Tb2(CN2)3 (space group R-3c) | DFT (r2SCAN) (remark: 4f moments left out) | net magnetic moment μ 0.00 μB/atom
KReO4 (space group I41/a) | r²SCAN+rVV10 | net magnetic moment μ 0.00 μB/atom
Eu (europium) (space group Cmme) | r²SCAN+rVV10 | net magnetic moment μ 0.00 μB/atom
LaCoPO (lanthanum cobalt oxyphosphide) (space group P4/nmm) | DFT (r2SCAN) (remark: the magnetic order is undecided) | net magnetic moment μ 0.14 μB/atom; vs experiment: saturation moment per atom 0.0825 μB (tetragonal ZrCuSiAs type (1111), powder, 2 K, SQUID magnetometry)
Ag₁₆Ga₈AlB₇Se₃₂ (space group I4̄) | hybrid DFT (HSE06) | net magnetic moment μ 0.00 μB/atom
CrB-type YGe (space group Cmcm) | r²SCAN+rVV10 | net magnetic moment μ 0.00 μB/atom
Ba₃AlAs₃ (space group Cmce) | r²SCAN+rVV10 | net magnetic moment μ 0.00 μB/atom
Cu2CdSnS4 (space group I-4) | DFT (r2SCAN) | net magnetic moment μ 0.00 μB/atom
Ca₇AlIr₁₆O₄₈ (space group Cm) | DFT (r2SCAN) (remark: the magnetic order is undecided) | net magnetic moment μ 0.01 μB/atom
Fe₅Ga₃ (space group Cmmm) | DFT (r2SCAN) | net magnetic moment μ 1.63 μB/atom
Al₂GeSe (space group P4̄m2) | r²SCAN+rVV10 | net magnetic moment μ 0.00 μB/atom
Hf₅AgSn₃ (space group P6₃/mcm) | r²SCAN+rVV10 | net magnetic moment μ 0.00 μB/atom
Rb₃I₂Br (space group Immm) | r²SCAN+rVV10 | net magnetic moment μ 0.00 μB/atom
Ca₁₆Al₂₃SbO₅₂ (space group I4̄) | DFT (r2SCAN) | net magnetic moment μ 0.00 μB/atom
Ta₃Nb₂B₆ (space group Cmmm) | DFT (r2SCAN) | net magnetic moment μ 0.00 μB/atom
Ti₁₅Sn₈SiO₄₈ (space group C2) | r²SCANh | net magnetic moment μ 0.00 μB/atom
Ho4SnSe3 (space group I4/mmm) | r²SCAN+rVV10 (remark: 4f moments left out) | net magnetic moment μ 0.00 μB/atom
zinc-blende CoO (space group F-43m) | r²SCAN+U | net magnetic moment μ 0.00 μB/atom
Ag₇Cd₄CrSi₄S₁₆ (space group P1) | r²SCANh | net magnetic moment μ 0.16 μB/atom
Ba₂TmBiO₆ (space group R3̄) | DFT (r2SCAN) (remark: 4f moments left out) | net magnetic moment μ 0.00 μB/atom
GeSiS₃ (space group P2₁/c) | DFT (r2SCAN) | net magnetic moment μ 0.00 μB/atom
Ag₈AlAs₇Se₁₆ (space group P1̄) | r²SCANh | net magnetic moment μ 0.00 μB/atom
K2NiF4-type Ba₂ZrO₄ | DFT-PBEsol | net magnetic moment μ 0.00 μB/atom
ScMg3 (space group Pm-3m) | DFT (r2SCAN) | net magnetic moment μ 0.00 μB/atom
MnPSe₃ (manganese phosphorus triselenide) (space group R3̄) | r²SCAN+rVV10 | net magnetic moment μ 0.00 μB/atom
MgZnTe2 (space group P-4m2) | hybrid DFT (HSE06) | net magnetic moment μ 0.00 μB/atom
Ti₈N₅ (space group C2/m) | DFT (r2SCAN) | net magnetic moment μ 0.00 μB/atom
B2 ScMg (space group Pm-3m) | DFT (r2SCAN) (remark: the magnetic order is undecided) | net magnetic moment μ 0.00 μB/atom
La2ZnNiO6 (space group R-3) | r²SCAN+U | net magnetic moment μ 0.00 μB/atom
NaPr(CO₃)₂ (space group Pmc2₁) | DFT (r2SCAN) (remark: 4f moments left out) | net magnetic moment μ 0.00 μB/atom
CdPd₃P₁₆F₄₈ (space group F4̄3m) | r²SCAN+rVV10 (remark: the magnetic order is undecided) | net magnetic moment μ 0.03 μB/atom
Ba2MgAsP (space group C2/m) | DFT (r2SCAN) | net magnetic moment μ 0.00 μB/atom